DFT results

YAl3Ga2N6 [P3m1], -3.6% equibiaxial strain in (0001), other strain components zero; PBEsol; softest optical mode frequency at q = 0 (negative if unstable) 68.03 cm-1
YTaBr7F [P1]; optB88-vdW; formation enthalpy -1.9 eV atom⁻¹
LaIr3 [R-3m], pressurized to 12 GPa; r2SCAN; volumetric strain -5.116 %
Cu6InSn [P4/mmm], (001)-plane biaxial strain: +1%; PET-OMAD-S (machine-learned potential); average volume per atom 14 Å3/atom
WO3 [P4/nmm], +3% uniaxial strain along [110]; PET-MAD-S 1.6 (machine-learned potential); average volume per atom 14 Å3/atom; vs experiment: unstrained WO3 (P4/nmm): volume 13.83 Å³/atom (diffraction)
TaNiSi [Pnma]; PBE; maximum local spin moment 0.000 Bohr magnetons
CsPbI2Br perovskite [P4/mmm]; r2SCAN; formation enthalpy -1.4 eV atom⁻¹
Co2Ni [P4/nmm]; optB86b-vdW; magnetization M 1.3 Bohr magnetons per atom
SnWS5 [C2]; r2SCAN; calculated VBM–CBM gap 0.4 eV
HfVO4 [I-4m2], -3% equibiaxial strain in (001), other strain components zero; PET-OMat-S (machine-learned potential); strain-induced change in total energy 33.70 meV/atom; ⟨σ_∥⟩ (tension positive) -15.61 GPa
Hf3Ge3N8 [R3]; PBE; softest optical mode frequency at q = 0 (negative if unstable) 58.87 cm-1
TaNbSe2S2I4, 2D sheet, uniaxial strain ε_yy = +1.5%, y in-plane and ⊥ shortest lattice vector; PBEsol; resulting in-plane strain in the transverse direction -0.279 %
zirconium orthogermanate [P21]; LDA; conduction-band effective mass 0.60 mₑ
zinc(II) oxide [P42/mmc]; r2SCAN+rVV10 (remark: doubtful); density of states within about 0.2 eV of the Fermi energy 0.024 states/eV per atom
zinc telluride [F-43m]; PBE; average volume per atom 29 Å3/atom; vs experiment: volume 28.22 Å³/atom (diffraction)
aluminium tantalate [P-4m2]; revPBE; calculated minimum direct band gap 3.099 eV
ZrSnTe4 [P-3m1], +1% equibiaxial strain in (0001), other strain components zero; r2SCAN+rVV10; density of states within about 0.2 eV of the Fermi energy 0.243 states/eV per atom
Ge2NBr, 2D sheet; PBE; E_vac − E_VBM 4.8 eV
C [R-3m]; GFN1-xTB (tight binding); average volume per atom 9 Å3/atom; vs experiment: C (Fd-3m): volume 5.67 Å³/atom (323 K, diffraction)
PtPd5Si3 [Amm2], +1.5% strain applied along the [001] axis; SevenNet-0 (machine-learned potential); strain-induced change in total energy 0.667 meV/atom; stress along the uniaxial loading direction (positive for tension) 0.975 GPa
Ta4Ru2N3 [C2/m]; WC; density of states within about 0.2 eV of the Fermi energy 0.604 states/eV per atom
B1 table salt; r2SCAN; average volume per atom 22 Å3/atom; vs experiment: volume 22.42 Å³/atom (295 K, diffraction)
delafossite YCuO2 [R-3m]; SevenNet-0 (machine-learned potential); softest optical mode frequency at q = 0 (negative if unstable) 118.0 cm-1
Sr2TiRuO6 [P4/mmm], lattice fixed to that of Sr2HfRuO6; PBE; ⟨d_NN⟩ 2.185 angstrom; ⟨d⟩ from the Ti site to its 6 NNs 2.015 angstrom
LaMn4Al8 [I4/mmm], (001)-plane biaxial strain: -0.75%; PBEsol; magnetization M 0.6 Bohr magnetons per atom
RbLiMgF4 [P4/mmm]; PBE (remark: doubtful); hole conductivity effective mass (directional harmonic mean) 4.263 mₑ
Li2AgAl [Fm-3m]; PBE; density of states within about 0.2 eV of the Fermi energy 0.313 states/eV per atom; mean Fermi velocity ⟨v_F⟩ 10.29 10⁵ m/s; shear modulus (VRH average) 18.54 GPa; VRH-averaged elastic modulus E 48.78 GPa; second-order elastic constant C11 47.99 GPa; second-order elastic constant C12 42.20 GPa
LaScAl2O6 [P-3m1]; r2SCAN; hole conductivity effective mass (directional harmonic mean) 1.742 mₑ
RuNiAl2 [P4/mmm]; LDA; formation enthalpy -0.7 eV atom⁻¹
wurtzite zinc(II) sulfide [P63mc], (0001)-plane biaxial strain: -1.5%; PBEsol+D3(BJ); calculated VBM–CBM gap 2.3 eV; vs experiment: unstrained ZnS (2H, P63mc): band gap 3.91 eV (2 K, gap at Gamma)
C15 Au2Bi; WC; calculated VBM–CBM gap 0.0 eV; vs experiment: band gap 0 eV (a metal, no gap)
ordered Cd0.5Zn0.5Te [P-4m2], +1.6% strain applied along the [001] axis; PBE; conduction-band effective mass 0.06 mₑ